With PBE, we obtain for a 2D slab of HgSnSeTe (isotropic in-plane strain of +2.25%) (remark: doubtful) an electron affinity of 4.59 eV. With MACE-MPA-0+D3(BJ) (machine-learned potential), we obtain for Cd2AsBr (No. 156) (+1% (0001) biaxial strain, out-of-plane dimension fixed) (remark: without LO-TO splitting) a top zone-centre optical mode of 205 1/cm. Calculations on epsilon-Ti2N (No. 136) (uniaxial strain ∥ [100]: -1.5%) with GFN1-xTB (tight binding) yield a mean atomic volume of 12.4 Å3/atom. As measured, unstrained Ti2N (P42/mnm) has a volume of 12.37 Å³/atom (diffraction). Calculations on fluorite-type SrF2 (under biaxial strain of -1.5% in the (001) plane) with GW (G₀W₀@PBE) yield a calculated E_gap of 10.29 eV. Calculations on bct Sn (No. 139) (under biaxial strain of +1.2% in the (110) plane) with LDA (remark: doubtful) yield a ΔE vs. the undeformed cell of 1.325 meV atom⁻¹. Calculations on Sn3SiO8 (No. 10) with B3LYP yield a calculated direct band gap of 3.126 eV. With MACE-MPA-0 (machine-learned potential), we obtain for TiHfSr2O6 (No. 225) (under biaxial strain of +1.6% in the (111) plane) a ΔE vs. the undeformed cell of 6.540 meV atom⁻¹ and a mean in-plane stress (negative in compression) of 4.904 GPa. Calculations on RhCoLiF6 (No. 102) with PBE+U yield an a-axis length of 4.721 angstrom and a cell parameter along the c axis of 9.405 angstrom. Calculations on face-centered cubic Zr with r2SCAN yield a mean atomic volume of 23.2 Å3/atom. In experiments on Zr (Im-3m), the volume is 23.72 Å³/atom (diffraction). With PBE, we obtain for TiSi2O6 (No. 5) a hole conductivity effective mass (directional harmonic mean) of 2.672 m_0. With r2SCAN, we obtain for CdCoC2O6 (R-3) a largest on-site spin moment of 2.720 μ_B. With PBEsol, we obtain for Li2H2SeO5 (No. 4) (uniaxial strain ∥ [001]: -2.4%) a ΔE vs. the undeformed cell of 0.951 meV atom⁻¹ and an applied uniaxial stress (σ > 0 for tension) of -0.879 GPa. With CHGNet 0.3.0 (machine-learned potential), we obtain for InGa2ScN4 (P3m1) (+0.5% uniaxial strain along [0001]) a ΔE vs. the undeformed cell of 0.154 meV atom⁻¹ and an applied uniaxial stress (σ > 0 for tension) of 0.677 GPa. Calculations on Nb3TaC2N2 (No. 12) (under biaxial strain of +1.5% in the (100) plane) with PBE yield a distance from niobium to the furthest atom in its first coordination sphere of 2.295 angstrom and an ε⊥ (normal to the (100) plane) of -1.247 %. With GFN1-xTB (tight binding), we obtain for θ-Ni2Si a mean atomic volume of 12.7 Å3/atom. Measurements on Ni2Si (P63/mmc) find a volume of 10.51 Å³/atom (diffraction). Calculations on InAg2Gd2 (No. 127) with PBE+U yield a mean atomic volume of 25.0 Å3/atom. Calculations on ZrTiN2 (No. 187) with LDA yield a ΔEf of -2.06 eV/atom. With SCAN, we obtain for AgBSi (No. 194) a N(E) within ~0.2 eV of EF of 0.143 states/eV per atom. Calculations on NbHf2ZrN4 (No. 65) (uniaxial strain ∥ [010]: +2.4%) with PBEsol yield a distance from hafnium to the furthest atom in its first coordination sphere of 2.295 angstrom and a mean lateral strain ε_lat of -0.344 %. With PET-OMAD-S (machine-learned potential), we obtain for 2H-GaCuO2 (-1.5% (0001) biaxial strain, out-of-plane dimension fixed) a ΔE vs. the undeformed cell of 5.135 meV atom⁻¹ and a mean in-plane stress (negative in compression) of -5.214 GPa. Calculations on La3Cs3Si2Cl4 (No. 9) with PET-OMat-S+D3(BJ) (machine-learned potential) yield a ΔEf of -1.35 eV/atom. Calculations on NiPdPtCo (No. 6) with PBE yield a N(E) within ~0.2 eV of EF of 1.220 states/eV per atom, a spin polarization near EF of -64.63 % and a largest on-site spin moment of 1.947 μ_B. Calculations on a sheet of WVTe4 with HSEsol yield a magnetic moment per atom of 0.17 Bohr magnetons per atom. Calculations on MoP (P-6m2) (at 3 GPa) with PBEsol yield an a-axis length of 3.193 angstrom, a cell parameter along the c axis of 3.167 angstrom, a ρ of 7.536 g/cc, a mean NN distance of 2.430 angstrom, a shortest P–X distance (X in the first shell) of 2.430 angstrom and a distance from phosphorus to the furthest atom in its first coordination sphere of 2.430 angstrom. In experiments on MoP (P-6m2) at ambient pressure, the density is 7.5 g/cm³. In experiments on MoP (WC type, P-6m2) at ambient pressure, a = 3.223, c = 3.191 Å. Calculations on SrCaHf2O6 (I-42m) with r2SCAN yield an a-axis length of 5.674 angstrom, a cell parameter along the c axis of 8.251 angstrom, a ρ of 7.261 g/cc, a mean NN distance of 2.163 angstrom, a shortest Hf–X distance (X in the first shell) of 2.063 angstrom and a distance from hafnium to the furthest atom in its first coordination sphere of 2.076 angstrom. With PET-MAD-S 1.6 (machine-learned potential), we obtain for Ti2HfBa3O9 (No. 123) (at 15 GPa) a mean atomic volume of 12.4 Å3/atom. Calculations on AlSc2YN4 (No. 119) (under biaxial strain of +1.5% in the (001) plane) with PBEsol yield a ΔE vs. the undeformed cell of 5.973 meV atom⁻¹ and a mean in-plane stress (negative in compression) of 5.534 GPa. Calculations on VTiTa2C4 (No. 47) with rVV10 yield a N(E) within ~0.2 eV of EF of 0.380 states/eV per atom. Calculations on SnMnKF7 (No. 63) with PBE+U yield a largest on-site spin moment of 4.680 μ_B. Calculations on CdSr2GeO5 (No. 25) with PBEsol+D3(BJ) (remark: doubtful: it includes the strain energy of another functional's geometry) yield a ΔEf of -1.99 eV/atom. Calculations on Mo2Nb (No. 69) (in the WMo2 lattice) with PBEsol yield a calculated E_gap of 0.00 eV. With PET-OMAD-S (machine-learned potential), we obtain for CuRu (No. 221) a total energy with respect to the Cmmm structure of 81.78 meV atom⁻¹.